Calculated properties

formula  space group  case  theory  remark  result  experiment
GaAlPSb  Pmm2  +4.5% shear strain between [010] and [001]  PET-OMAD-S (machine-learned potential)  -  strain energy per atom 6.507 meV atom⁻¹; shear stress 1.894 GPa  -
rhombohedral Cu3Co  #166  -  GGA-PBEsol  -  lattice parameter a 2.489 Å; c 24.80 Å; density ρ 9.347 g/cm^3; average distance from each atom to its closest neighbor 2.489 Å  -
orthorhombic MoWTaTi  #35  (010)-plane biaxial strain: +1.6%, cell clamped out of plane  DFT-LDA  -  average distance from each atom to its closest neighbor 2.722 Å; shortest bond length from Ta to its first coordination sphere 2.769 Å; longest center-to-vertex distance in the Ta coordination polyhedron 2.791 Å  -
rhombohedral lithium indium oxide (LiInO2)  #166  -  GGA-PBEsol  -  electron effective mass m* 0.32 mₑ  -
In5GaAs6  P-4m2  at 0.5 GPa  MACE-MPA-0 (machine-learned potential)  -  V/N 28.5 A^3/atom  -
rock salt cesium fluoride  #225  (001) plane strained biaxially by +1%  r²SCAN  without LO-TO splitting  highest Γ-point phonon frequency 134 1/cm  CsF (Fm-3m): highest zone-centre phonon 127 cm⁻¹ (film, far-infrared transmission)
monoclinic Ta2HfCaO8  #3  -2.4% [001] uniaxial strain, lateral dimensions fixed  GGA-PBE  -  strain energy per atom 6.383 meV atom⁻¹; uniaxial stress (tension positive) -6.463 GPa  -
monoclinic IrTi3Si4  #6  -  MACE-MPA-0 (machine-learned potential)  -  min. optical phonon freq. at Γ (imag. as negative) 73.34 1/cm  -
tetragonal SnFe4Ti2C  #123  under an applied pressure of 12 GPa  PET-OMat-S (machine-learned potential)  -  V/N 11.3 A^3/atom  -
CsCl-type RuSc  -  -  r²SCAN  -  bulk elastic modulus 151 GPa  -
trigonal TaMnP2  #164  -  GGA-PBE  -  formation energy -0.69 eV per atom  -
monoclinic GaAlIn2N4  #8  (100) plane strained biaxially by +0.5%  GGA-PBEsol  -  V/N 13.2 A^3/atom  -
hexagonal copper(II) telluride (CuTe)  #194  under an applied pressure of 2.5 GPa  r2SCAN+rVV10  -  calculated electronic band gap 0.00 eV  -
tetragonal Pb2AsVO6  #123  -  r²SCAN  -  N(EF) 0.191 states/eV per atom; spin polarization near the Fermi level 73.15 %; maximum local spin moment 1.014 μB  -
CsBiF4  R-3m  -  SevenNet-l3i5 (machine-learned potential)  -  Voigt–Reuss–Hill shear modulus 15.67 GPa; aggregate Young's modulus Y (VRH) 42.00 GPa; elastic modulus C11 66.34 GPa; elastic modulus C12 45.01 GPa; elastic modulus C13 25.38 GPa; elastic modulus C33 70.93 GPa  -
Au4PdIn2Sn  Pmm2  -  GGA-PBE  doubtful: the k-mesh, or the interpolation on it, may be too coarse  density of states N(E) averaged over approximately EF ± 0.2 eV 0.317 states/eV per atom  -